crystal	space group	system	experimental value	functional	result
monoclinic Ti<sub>5</sub>Te<sub>8</sub>	C2/m, no. 12	-	-	DFT (r2SCAN)	V/N 26.3 Å³ per atom
Er2GaAl3	R-3m	(01-15) surface	-	DFT (r2SCAN)	surface energy σ 1.39 J/m^2
geikielite (MgTiO3)	R-3	-	bulk modulus 161 GPa (single crystal, high-pressure single-crystal X-ray diffraction)	DFT (PBEsol)	K<sub>0</sub> 173 GPa
Sc2GeTe4	C2/m	-	-	vdW-DF-cx	theoretical band-gap energy 0.22 eV